Simulation summary

Task: estimate the DFT (PBE) result for rhombohedral CuNbO3 (R-3c) (uniaxial strain ∥ [11-20]: -2%) (remark: doubtful: the gap is so narrow that the bands may be inverted).
Answer: mean electron mass 0.47 m_e

Task: estimate the DFT (PBE) result for orthorhombic CoCuAl2 (Cmme) ((001) plane strained biaxially by -1.5%) (remark: doubtful).
Answer: strain normal to the (001) plane 0.734 %

Task: estimate the DFT (PBEsol) result for Ce2LaO3 (P-3m1).
Answer: lowest optical phonon at the zone centre (negative if imaginary) 109.0 cm⁻¹

Task: estimate the DFT (PBE) result for monoclinic Pt3IrGe2Si2 (Pm).
Answer: volume 16 Å³/atom

Q: What does HSE06 hybrid DFT give for LiCrS2 (C2/m)?
A: The net moment is 0.0 μB/atom.

Task: estimate the AM05 result for cubic Li6AsO5Cl (F-43m) ((001) plane strained biaxially by +1.5%).
Answer: calculated smallest direct gap 3.768 eV

Q: What does DFT (PBEsol) give for trigonal Mg2Zn2S3Se (P3m1) ((0001) plane strained biaxially by -0.8%)?
A: The strain normal to the (0001) plane is 0.635 %.

Task: estimate the r2SCAN meta-GGA result for tetragonal NaAlSi (P4/nmm) (uniaxial strain ∥ [001]: +1.5%).
Answer: density of states within about 0.2 eV of the Fermi level 0.104 states/eV per atom, energy relative to the unstrained cell 0.870 meV/atom and uniaxial stress, positive in tension 0.893 GPa

Q: What does DFT (PBEsol) give for orthorhombic GaAlAs2 (Pmc21)?
A: The lattice constant a is 4.005 Å, the lattice constant b is 6.920 Å, the lattice constant c is 6.583 Å, the density is 4.488 g/cm³, the mean distance to the nearest neighbour is 2.451 Å and the shortest distance from Ga to another atom is 2.449 Å.

Task: estimate the DFT (PBE) result for CoPb2TeO6 (Fm-3m) (remark: not the ground state).
Answer: volume 13 Å³/atom
Experimentally, it has a volume of 12.82 Å³/atom (diffraction).

Task: estimate the HSE06 hybrid DFT result for hexagonal SiO2 (P6222) (under uniaxial strain of +1% in the [0001] direction, other dimensions fixed).
Answer: calculated smallest direct gap 7.645 eV
Experimentally, unstrained SiO2 (P42/mnm) has an optical gap of 8.75 eV (single crystal, 290 K, optical absorption threshold).

Task: estimate the DFT (PBE) result for TlCdLaMoO6 (F-43m).
Answer: mean electron mass 2.40 m_e

Task: estimate the PET-OMat-S (machine-learned potential) result for monoclinic KScAu2Al2 (Cm).
Answer: volume 22 Å³/atom

Q: What does DFT (PBE) give for monoclinic TiSi2O6 (C2) ((100) plane strained biaxially by +2%)?
A: The volume is 15 Å³/atom.

Task: estimate the DFT (PBE) result for 4H-ZnS (initial symmetry P63mc, configuration 1).
Answer: calculated band gap 2.0 eV
As measured, it has a band gap of 3.85 eV (4H).

Q: What does DFT (PBE) give for orthorhombic ScHf2Nb (Pmm2)?
A: The lattice constant a is 3.118 Å, the lattice constant b is 4.989 Å, the lattice constant c is 5.544 Å, the density is 9.530 g/cm³ and the mean distance to the nearest neighbour is 3.050 Å.